{"compound": "cubic potassium fluoride", "space_group": "Fm-3m", "system": "(001) slab, slab thickness = 13.5 Å", "method": "PBE+D3", "conduction band minimum below the vacuum level [eV]": 0.60}
{"compound": "triclinic Li4H4SeSO10", "space_group": "P1", "method": "MACE-MPA-0 (machine-learned potential)", "polycrystalline transverse sound velocity [km/s]": 2.858, "θD from elastic constants [K]": 418.7}
{"compound": "WMoS2Te2", "space_group": "Cm", "method": "HSE06@PBE", "theoretical E_gap [eV]": 1.30}
{"compound": "monoclinic ZrGeSi4N8", "space_group": "Pm", "method": "PET-MAD-S 1.6+D3(BJ) (machine-learned potential)", "volume [Å³ per atom]": 11.7}
{"compound": "orthorhombic GeSiO4", "space_group": "C2221", "system": "(110) slab, slab thickness = 5.0 Å", "method": "HSE06@PBE", "theoretical min. direct gap [eV]": 6.342}
{"compound": "orthorhombic SnGeO4", "space_group": "Cmmm", "system": "(010) slab, slab thickness = 9.8 Å", "method": "GGA-PBEsol", "conduction band minimum below the vacuum level [eV]": 6.25}
{"compound": "tetragonal scandium gold tin germanide (Sc2Au2SnGe)", "space_group": "P-4m2", "system": "Mg-for-Sc substitution (Mg_Sc) (site 2 of 2), 1-in-8 replacement", "method": "r²SCAN", "theoretical maximum bandgap in the neighbourhood of the Fermi energy [eV]": 0.246, "theoretical E_LUMO − E_HOMO [eV]": 0.000}
{"compound": "trigonal MoVS2Te2", "space_group": "P3m1", "system": "neutral antisite Mo on the vanadium sublattice (Mo_V), 24 atoms per supercell", "method": "LDA", "remark": "doubtful", "density of states N(E) averaged over approximately EF ± 0.4 eV [states/eV per atom]": 0.371, "spin polarization P close to the Fermi level [%]": -12.85}
{"compound": "orthorhombic AIS", "system": "(010) slab, slab thickness = 12.3 Å", "method": "GGA-PBEsol", "conduction band minimum below the vacuum level [eV]": 4.77}
{"compound": "rhombohedral In2TeSe", "space_group": "R3m", "system": "2D form, 1-layer", "method": "PBE+D4", "theoretical E_gap [eV]": 1.15}
{"compound": "rhombohedral BiAlO3", "system": "(11-20) slab, slab thickness = 10.7 Å", "method": "GGA-PBEsol", "avg. NN distance rNN [Å]": 1.944, "film thickness t from the outermost nuclear positions [Å]": 10.14, "shortest interatomic distance [Å]": 1.800}
{"compound": "hexagonal hafnium tungsten nitride (HfWN2)", "space_group": "P-6m2", "system": "(11-20) slab, slab thickness = 8.7 Å", "method": "PET-OMAD-S (machine-learned potential)", "surface energy per unit area [J/m2]": 2.40}
{"compound": "barium chloride", "system": "thin (110)-oriented layer, film thickness ~10 Å", "method": "PBEsol+D3(BJ)", "conduction band minimum below the vacuum level [eV]": 1.46}
{"compound": "orthorhombic In2Ga4PAs5", "space_group": "Pmm2", "system": "Zn-for-Ga substitution (Zn_Ga) (next to 3 As and 1 P), 1-in-8 replacement", "method": "GGA-PBEsol", "a [Å]": 4.063, "lattice parameter b [Å]": 12.26, "c lattice constant [Å]": 5.742, "doped-site bond distance d_avg, averaged over the 4 nearest neighbours [Å]": 2.413, "change in cell volume per atom [%]": -0.408}
{"compound": "molybdenum disulphide", "system": "2D form", "method": "HSE", "conduction band minimum below the vacuum level [eV]": 3.89}
{"compound": "LiCo6P4", "space_group": "P-6m2", "method": "GGA-PBE", "a [Å]": 6.538, "c lattice constant [Å]": 3.326, "D_calc [g/cm^3]": 6.532, "avg. NN distance rNN [Å]": 2.259, "mean Li–neighbor distance (12 nearest neighbors) [Å]": 2.735}
{"compound": "cubic Si4Ge3C", "space_group": "P-43m", "method": "SCAN", "volume [Å³ per atom]": 17.9}
{"compound": "Ga2Al2N3As", "space_group": "Cm", "system": "(010) surface, 8.4 Å film", "method": "r²SCAN+SOC", "ionization potential [eV]": 5.07}
{"compound": "hexagonal tungsten molybdenum selenide (WMoSe4)", "space_group": "P-6m2", "method": "MS2", "theoretical maximum bandgap in the neighbourhood of the Fermi energy [eV]": 0.881, "theoretical E_LUMO − E_HOMO [eV]": 0.881, "experiment": "Mo0.5W0.5Se2 (monolayer, P63/mmc): optical gap = 1.57 eV (monolayer, 300 K, photoluminescence)"}
{"compound": "Pb2MgSeTe2", "space_group": "I4mm", "system": "(110) surface, 12.6 Å film", "method": "PET-OMat-S (machine-learned potential)", "surface energy per unit area [J/m2]": 0.10}
{"compound": "orthorhombic gallium aluminum nitride (GaAl2N3)", "space_group": "Imm2", "system": "(010) slab, slab thickness = 18.7 Å", "method": "PBE+D3(BJ)", "surface energy per unit area [J/m2]": 2.71}
{"compound": "HfTiTaN3", "space_group": "P3m1", "system": "(11-20) surface, 4.6 Å film", "method": "r²SCAN", "theoretical E_gap [eV]": 0.00}
{"compound": "orthorhombic molybdenum rhenium sulfide (MoReS4)", "space_group": "Pmma", "method": "GGA-PBE", "remark": "doubtful: it includes the strain energy of another functional's geometry", "formation energy [eV per atom]": -0.57}
{"compound": "monoclinic In3PAsSb", "space_group": "Cm", "system": "(010) slab, slab thickness = 4.4 Å", "method": "HSE", "theoretical min. direct gap [eV]": 2.248}